First-principles data

Formula, Space group, System, expt., Functional, Remark, Result
MgZn2O3, Pmm2, -, "MgZn2O3 (alloy, P63mc): band gap 3.99 eV (film, optical transmission)", DFT-r2SCAN, -, calculated band gap 1.85 eV
Mn4Pd4Ge, I4/mmm, -, -, DFT-PBEsol, not the ground state, ΔE_f -0.06 eV per atom
Ba2La2O2Se2S, C2/m, -, -, DFT-HSE06, -, average electron effective mass 0.64 m0
Cu2IrZn, P4/mmm, -, -, SevenNet-0 (machine-learned potential), -, ΔE_f -0.04 eV per atom
Rh2NiAl, P4/mmm, -, -, AM05, doubtful: it includes the strain energy of another functional's geometry, ΔE_f -0.51 eV per atom
Zn2Cu3Ge, R-3m, -, -, PET-OMat-S (machine-learned potential), -, ΔE_f 0.03 eV per atom
In3BN2P2, P-4m2, -, -, DFT-PBEsol, -, mean density of states in a window of roughly ±0.2 eV centred on E_F 0.124 states/eV per atom
Ag3PS4, Pmn21, under biaxial strain of -0.5% in the (100) plane, -, DFT-r2SCAN, -, maximum distance from S to its first-shell neighbors 2.070 Å; out-of-plane strain normal to (100) 0.541 %
MgGeP2O8, C2/m, +1% uniaxial strain along [001], -, DFT (LDA), -, calculated minimum direct energy gap 3.633 eV
VCo3, Pm-3m, -, VCo3 (P6/mmm): volume 11.21 Å³/atom (diffraction), DFT-HSE06, -, atomic volume 10.3 Å3/atom
Ti4PdAg3, P4/mmm, on the lattice of Sc4PdAg3, -, r²SCAN+SOC, -, magnetic moment 0.71 μ_B/atom
AlGa2PAs2, I-4m2, +3% [100] uniaxial strain, -, DFT-PBEsol, -, elastic strain energy 6.827 meV per atom; stress along the uniaxial loading direction (positive for tension) 3.285 GPa